DFT results

1. Mn2FePt2Ni7 [Cmmm, no. 65], Ni_Mn[0] center, 24-atom simulation cell, with respect to the elemental phases: r2SCAN formation energy 1.3 eV
2. SrCa7 [Fm-3m], K substituting for Sr, 1 in 4: r2SCAN+SOC density of states within about 0.4 eV of the Fermi level 1.098 states/eV per atom
3. Ga4Al6P5Sb5 [Cm, no. 8], As_P center (site 4 of 5), doped with 20% arsenic: HSE06 calculated widest gap near the Fermi level 0.627 eV, calculated gap between filled and empty levels 0.627 eV
4. Ca2ScO3 [Immm, no. 71]: r2SCAN formation energy -3.1 eV per atom
5. TlTaF6 [R-3, no. 148], Zn_Tl center, substitution level 1/4: TASK calculated widest gap near the Fermi level 3.305 eV, calculated gap between filled and empty levels 2.550 eV
6. Pt2NiSi4 [R-3m], (11-20) surface, 9.4 Å film: HSE06 density of states within about 0.2 eV of the Fermi level 0.305 states/eV per atom
7. Pb2OClI [C2/m, no. 12], N_O center, substitution level 1/6: HISS (remark: doubtful) calculated widest gap near the Fermi level 1.912 eV
8. tetragonal SrTiO3: r2SCAN volume 12 Å³ per atom; vs observed: volume = 11.84 Å³/atom (diffraction)
9. ZrNi2Si2 [I4/mmm, no. 139], (100) surface, d_slab = 5.6 Å: HSE06 (remark: doubtful: it includes the strain energy of another functional's geometry) surface energy 2.5 J/m²
10. AgGa3As2Se2 [P-4m2, no. 115], In_Ga center (next to 2 As and 2 Se), substitution level 1/12: r2SCAN substitution energy 0.1 eV
11. Zr7TiSi4 [Amm2]: PET-OMat-S (machine-learned potential) volume 19 Å³ per atom
12. ScRhPtZn [F-43m, no. 216], Rh_Pt[0] center, calculated in a cell of 32 atoms: SCAN+rVV10 (remark: doubtful) density of states within about 0.4 eV of the Fermi level 0.247 states/eV per atom
13. AlNbO4 [C2/c, no. 15], (110) surface, d_slab = 8.6 Å: PBEsol calculated band gap 2.2 eV
14. Pt2AgZn2 [P4/mbm, no. 127], (100) surface, d_slab = 7.3 Å: r2SCAN+SOC (remark: doubtful: the k-mesh, or the interpolation on it, may be too coarse) work function 4.8 eV
15. RbKMn2F6 [I-42m, no. 121]: PBEsol+U (remark: not the ground state) largest spin moment on one atom 4.660 μB
16. In4PAs3 [Pmn21, no. 31], V_As[0] center (site 2 of 3), calculated in a cell of 32 atoms: r2SCAN+D3(BJ) calculated gap between filled and empty levels 0.000 eV
17. InGa4Al2As7 [R3m, no. 160]: HSE06 calculated widest gap near the Fermi level 1.026 eV, calculated gap between filled and empty levels 1.026 eV
18. TiRu2Ge [Fm-3m], (110) surface, 8.5 Å film: r2SCAN work function 4.3 eV
19. CuInAl4O8 [F-43m, no. 216], Al_In[0] center, 56-atom simulation cell, with respect to the elemental phases: HSE06 (remark: doubtful: it includes the strain energy of another functional's geometry) formation energy -3.6 eV
20. hexagonal ZnTiO3: HSE06 calculated widest gap near the Fermi level 4.722 eV, calculated gap between filled and empty levels 4.722 eV; vs observed: band gap = 3.1 eV
21. Nb5Bi [Cmmm], (100) surface, 9.2 Å film: r2SCAN density of states within about 0.2 eV of the Fermi level 0.847 states/eV per atom
22. SrMg3SnN4 [Cm, no. 8], (010) surface, d_slab = 6.9 Å: HSE06 calculated band gap 0.9 eV
23. Co3CuO [Pm-3m, no. 221]: r2SCAN magnetic moment 0.9 μB per atom
24. TiMnIrGe [F-43m, no. 216], Ge_Ir[0] center, calculated in a cell of 32 atoms: PBEsol net spin moment of the cell 0.926 μB, largest spin moment on one atom 0.166 μB